DFT results

WC gives In3AsSb2 [F222, no. 22] a calculated electronic band gap of 0.00 eV.

TASK gives VWB4 [Pmmm, no. 47] (1 + 1 superlattice) a calculated electronic band gap of 0.00 eV.

HSE06 gives LaYIr2AlGa2 [Cm, no. 8] (2 + 2 superlattice) a calculated electronic band gap of 0.00 eV.

DD-PBE0 gives ordered ZnSe0.5S0.5 [P-4m2, no. 115] (4 + 4 superlattice) a calculated electronic band gap of 2.65 eV.

HSE06 gives Fr2PtH2 [I4/mmm] a calculated electronic band gap of 1.99 eV.

HSE06 predicts that W has a calculated electronic band gap of 0.00 eV. In experiments on it, the band gap is 0 eV (a metal, no gap).

LDA predicts that HfTiI5Br [Amm2, no. 38] (2 + 2 superlattice) has a calculated electronic band gap of 0.00 eV.

HSE12s predicts that CsLuTe2 [R-3m] has a calculated electronic band gap of 2.01 eV.

PBEsol predicts that Ti2Pd2SiGe [Pmc21, no. 26] (4 + 4 superlattice) has a calculated electronic band gap of 0.00 eV.

HSE06 predicts that Eu2HFCl2 [P21/m, no. 11] (2 + 2 superlattice) has a calculated electronic band gap of 2.54 eV.

HSE06 gives Cu4Ge2TeSSe4 [Cm, no. 8] (1 + 1 superlattice) a calculated electronic band gap of 0.79 eV.

r2SCAN predicts that Ti4ZnGaN2 [P-6m2] (1 + 1 superlattice) has a calculated electronic band gap of 0.00 eV.

HSE06 gives TaRh [P4/mmm, no. 123] a calculated electronic band gap of 0.00 eV. Experimentally, TaRh (phase not stated) has a band gap of 0 eV (a metal, no gap).

DD-RSH-CAM gives CsKNbVN4 [Pmm2, no. 25] (2 + 2 superlattice) a calculated electronic band gap of 1.94 eV.

r2SCAN+D3(BJ) gives CsKCAs2 [Cm, no. 8] (3 + 3 superlattice) a calculated electronic band gap of 1.55 eV.

optPBE-vdW predicts that SnTeSe [P3m1] (3 + 3 superlattice) has a calculated electronic band gap of 0.00 eV.